DFT results

Na2Zn(CO3)2 in R-3 | r2SCAN | net moment: 0.00 μB/atom
orthorhombic LaScO3 in Pnma | HSE06 | calculated least direct gap: 5.87 eV | density: 5.81 g/cm³ | energy above competing phases: -43 meV/atom; vs observed: band gap = 6.0 eV (onset of optical conductivity), density = 5.786 g/cm³ (perovskite, from unit-cell volume)
perovskite SrBiO3 | r2SCAN | density: 7.39 g/cm³ | energy above competing phases: -6 meV/atom | cohesive energy: 4.52 eV/atom
K3Mn2F7 in I4/mmm | r²SCAN+U | calculated band gap: 3.94 eV
PbHgF4 in R-3m | r2SCAN | bulk modulus: 89 GPa
Li4Sc5Pd4 in I4/mmm | PBE | density: 4.50 g/cm³ | energy above competing phases: 43 meV/atom | cohesive energy: 3.74 eV/atom | states at Fermi level: 0.74 per eV per atom
Li2Mn3S4 in Pban | r²SCAN+rVV10 | net moment: 0.00 μB/atom
orthorhombic perovskite TmScO3 | PBE | energy of formation: -3.55 eV/atom